Computed values

compound; space group; case; method; calculated Eg^dir [eV]; experiment
Pb3BrI5; P3m1; -; HSE06@PBE; 2.755; -
matlockite-type BaFBr; P4/nmm, no. 129; -; PBEsol+D3(BJ); 4.618; optical gap = 7.6 eV (excitation spectrum threshold)
cubic CsSnBr3; Pm-3m; -1.2% biaxial strain in the (111) plane; LDA; 0.296; -
cubic SrF2; Fm-3m; -; r2SCAN; 7.731; -
tetragonal HfGe5N8; I-4, no. 82; -; PBEsol; 1.470; -
monoclinic ZrO2; P21/c; +1.5% biaxial strain in the (001) plane; rSCAN; 4.042; unstrained ZrO2 (monoclinic, P21/c): smallest direct gap = 5.3 eV (electron energy loss spectroscopy)
orthorhombic KNbO3; Amm2, no. 38; uniaxial ε_[100] = +2%, ε⊥ = 0; PBEsol; 2.868; -
GaSe; -; sheet; r2SCAN; 2.537; -
SnS2; -; sheet; HSE06@PBE; 2.754; -
diamond (C); -; uniaxial strain ∥ [001]: +4.5%; PBE; 5.056; unstrained C (diamond, Fd-3m): smallest direct gap = 7.5 eV (approximate)
orthorhombic Cs2Pt3S2Se2; Fmm2, no. 42; uniaxial ε_[100] = +3%, ε⊥ = 0; HSE06@PBE; 2.548; -
MoSSe; -; sheet, -0.75% in-plane uniaxial strain perpendicular to the shortest lattice vector; PBE; 1.603; -